Calculated properties

GGA-PBEsol predicts that HZO (No. 88) has a V/N of 11 Å^3/atom.
WC gives hcp Ru (P63/mmc) a V/N of 13 Å^3/atom. When it is measured, the volume is 13.57 Å³/atom (diffraction).
GGA-PBEsol predicts that In4Cl3Br (No. 123) has a V/N of 27 Å^3/atom.
PET-OMat-S (machine-learned potential) gives the Zr-Co compound ZrCo2 (No. 227) a V/N of 14 Å^3/atom. In experiments on it, the volume is 13.89 Å³/atom (diffraction).
SevenNet-l3i5 (machine-learned potential) gives Zr5AlSb3 (P63/mcm) a V/N of 21 Å^3/atom.
GFN1-xTB (tight binding) predicts that In4P2AsSb (No. 160) has a V/N of 29 Å^3/atom.
GGA-PBE gives Ge3Si3N8 (Pm) (+1.6% biaxial strain in the (001) plane) a V/N of 12 Å^3/atom.
PET-MAD-S 1.6 (machine-learned potential) predicts that 8H-zinc sulfide (under biaxial strain of +1% in the (10-10) plane) has a V/N of 20 Å^3/atom. Measurements on unstrained ZnS (8-layer polytype, P63mc) find a volume of 19.71 Å³/atom (diffraction).
GGA-PBE gives bcc iron a V/N of 12 Å^3/atom. As measured, it has a volume of 11.84 Å³/atom (diffraction).
MACE-MPA-0 (machine-learned potential) predicts that InAlO3 (indium aluminum oxide) (No. 161) (under biaxial strain of -2% in the (0001) plane) has a V/N of 10 Å^3/atom.
MACE-MPA-0 (machine-learned potential) predicts that Sc2CaSi2O8 (No. 165) has a V/N of 15 Å^3/atom.
r²SCAN predicts that CsSbF6 (R-3) has a V/N of 18 Å^3/atom. In the lab, CsSbF6 (R-3) shows a volume of 18.62 Å³/atom (diffraction).
vdW-DF-cx gives B82 InNi2 (at a pressure of 10 GPa) a V/N of 13 Å^3/atom. Experiment gives InNi2 (P63/mmc) at ambient pressure a volume of 13.56 Å³/atom (diffraction).
PET-OMat-S (machine-learned potential) gives cesium lead chloride (No. 62) a V/N of 36 Å^3/atom. In experiments on CsPbCl3 (Pm-3m), the volume is 35.22 Å³/atom (diffraction).
r²SCAN predicts that Cd3HgSe4 (R-3m) has a V/N of 23 Å^3/atom.
MACE-MPA-0 (machine-learned potential) predicts that VWO5 (vanadium tungsten oxide) (No. 107) has a V/N of 17 Å^3/atom.
GGA-PBEsol predicts that Mg2ZnN2 (magnesium zinc nitride) (No. 139) has a V/N of 12 Å^3/atom.
r²SCAN predicts that HfZrNbN3 (hafnium zirconium niobium nitride) (No. 107) has a V/N of 12 Å^3/atom.
rigid-ion Morse (force field) predicts that MgZn2O3 (Cmc21) (Cmc21 order with 33% unlike pairs) has a V/N of 12 Å^3/atom.
PET-OMat-S (machine-learned potential) gives GaAlO3 (R3c) (+2.4% biaxial strain in the (0001) plane) a V/N of 10 Å^3/atom.
GGA-PBE gives the Co-Rh-Pt compound Co2RhPt (No. 156) a V/N of 13 Å^3/atom.
r²SCAN gives tungsten (under biaxial strain of -4.5% in the (001) plane) a V/N of 15 Å^3/atom. Measurements on unstrained W (Im-3m) find a volume of 15.85 Å³/atom (298 K, diffraction).
r²SCAN+D3(BJ) predicts that cubic yttrium oxide (No. 206) has a V/N of 15 Å^3/atom. Experimentally, Y2O3 (Ia-3) has a volume of 14.90 Å³/atom (295 K, diffraction).
PBE+D3(BJ) predicts that ferroelectric cesium dihydrogen phosphate (under biaxial strain of -0.8% in the (001) plane) has a V/N of 15 Å^3/atom. As measured, unstrained CsH2PO4 (P21) has a volume of 14.64 Å³/atom (diffraction).
MACE-MPA-0 (machine-learned potential) predicts that Mn2ReCSn (No. 123) (under biaxial strain of +0.5% in the (001) plane) has a V/N of 13 Å^3/atom.
GGA-PBE predicts that BeAl2P2S (P-6m2) has a V/N of 19 Å^3/atom.
PET-OMat-S (machine-learned potential) predicts that SnGe2Te3 (P-3m1) (-1% biaxial strain in the (0001) plane) has a V/N of 29 Å^3/atom.
GGA-PBE predicts that Zn2SSe (No. 31) has a V/N of 22 Å^3/atom.
vdW-DF-C09 gives B3Al3N4P2 (No. 8) a V/N of 11 Å^3/atom.
GGA-PBEsol predicts that 1T-vanadium ditelluride (No. 164) has a V/N of 24 Å^3/atom. Experiment gives VTe2 (C2/m) a volume of 24.47 Å³/atom (diffraction).
PET-MAD-S 1.6 (machine-learned potential) predicts that AlInPAs (No. 25) has a V/N of 24 Å^3/atom.
GGA-PBE gives MoGeSi (No. 107) (+1.5% axial strain in the [001] direction) a V/N of 15 Å^3/atom.